Calculations on CuVO3 (space group Im-3) with r²SCAN yield a lattice constant a of 7.213 Å, a density of 5.752 g/cm³, a mean distance to the nearest neighbour of 1.941 Å and a mean distance from Cu to its 4 nearest neighbours of 2.105 Å. When it is measured, a = 7.248 Å (polycrystal). Calculations on La3Ni3Ge2 (space group Cmcm) with r²SCAN yield a lattice constant a of 4.235 Å, a lattice constant b of 10.30 Å, a lattice constant c of 16.27 Å, a density of 6.905 g/cm³, a mean distance to the nearest neighbour of 2.603 Å and a shortest distance between two atoms of 2.367 Å. Calculations on BaNiCu2 (space group R3m) with r²SCAN yield a lattice constant a of 4.196 Å, a lattice constant c of 16.14 Å, a density of 6.539 g/cm³, a mean distance to the nearest neighbour of 2.557 Å and a shortest distance between two atoms of 2.431 Å. Calculations on Pd substituting for Sn (site 2 of 2) in SnS2 (space group R-3m) (1 in 12) with r²SCAN+D3(BJ) yield a lattice constant a of 3.648 Å, a lattice constant c of 53.04 Å, a mean distance from the doped site to its 6 nearest neighbours of 2.419 Å and a change in volume per atom of -1.655 %. Calculations on a Cu_Cd center (next to 4 Se) in Cd4HgS3Se2 (space group Cm) (1 in 12) with r²SCAN yield a lattice constant a of 7.275 Å, a lattice constant b of 4.202 Å, a lattice constant c of 17.42 Å, a mean distance from the doped site to its 4 nearest neighbours of 2.408 Å and a change in volume per atom of -2.299 %. With r²SCAN+rVV10, we obtain for a vanadium-for-arsenic substitution (site 3 of 4) in AsS2 (space group P21) (1 in 8) a lattice constant a of 7.074 Å, a lattice constant b of 10.16 Å, a lattice constant c of 7.594 Å, a mean distance from the doped site to its 3 nearest neighbours of 2.380 Å and a change in volume per atom of -3.925 %. With r²SCAN+D3(BJ), we obtain for an As_Se center in Mo3VS6Se2 (space group Imm2) (1 in 4) a lattice constant a of 3.205 Å, a lattice constant b of 24.34 Å, a lattice constant c of 5.562 Å, a mean distance from the doped site to its 3 nearest neighbours of 2.533 Å and a change in volume per atom of -0.970 %. With r²SCAN, we obtain for Co substituting for Ag in AgInSe2 (space group R-3m) (1 in 7) a lattice constant a of 3.984 Å, a lattice constant c of 19.46 Å, a mean distance from the doped site to its 6 nearest neighbours of 2.515 Å and a change in volume per atom of -1.207 %.